DFT results

| formula | symmetry | system | method | result | measured |
|---|---|---|---|---|---|
| A15 V3Si | Pm-3n | - | HSE06 hybrid DFT | V spin moment 0.10 Bohr magnetons | - |
| β-Mo2N | - | - | r2SCAN meta-GGA | enthalpy of formation -0.33 eV atom⁻¹ | formation enthalpy = -81.89 kJ/mol (powder, 298 K, combustion calorimetry) |
| scheelite-type BaMoO4 | I4_1/a | using the r²SCAN-relaxed structure | QSGW | calculated smallest direct gap 7.74 eV | optical gap = 4.5 eV (scheelite, powder, ball-milled 5 h at 500 rpm, crystallite size 24 nm, UV-Vis absorption) |
| Li2In2SiS6 | Cc | - | r2SCAN meta-GGA | volume 22.3 Å³/atom | volume = 21.87 Å³/atom (296 K, diffraction) |